First-principles data

Calculations on L12 Pt3Fe with PBEsol+DMFT (remark: not the ground state) yield a largest lasting moment of a d shell in the paramagnet of 2.926 μB and a largest instantaneous moment of a d shell of 3.062 μB. With PBEsol, we obtain for Ta2ZnTiLa2O2 (P-4m2, no. 115) (remark: without LO-TO splitting) a top optical phonon of 500 cm-1. Calculations on MoNb4 (I4/m, no. 87) with PBEsol+DMFT yield a largest lasting moment of a d shell in the paramagnet of 0.102 μB, a largest instantaneous moment of a d shell of 1.746 μB and a mass enhancement of the quasiparticles of 1.111. In experiments on unstrained InSe (P-6m2), the band gap is 1.31 eV (4 K, near-band-edge photoluminescence peak). Calculations on ε-InSe (+1.2% uniaxial strain along [11-20]) with mBEEF yield a calculated smallest direct gap of 0.878 eV. Calculations on PF3 (Ama2, no. 40) with HSE06+D3 yield a calculated band gap of 7.29 eV. With HSE06+D3, we obtain for Xe (Fm-3m) a Poisson's ratio (Hill average) of 0.279. With vdW-DF3-opt1, we obtain for Sn2IrLiO6 (R3, no. 146) (on the lattice of LiIrPb2O6) a calculated band gap of 0.00 eV. With PBEsol, we obtain for Pt2Ta3 (I4/mmm, no. 139) a calculated band gap of 0.00 eV.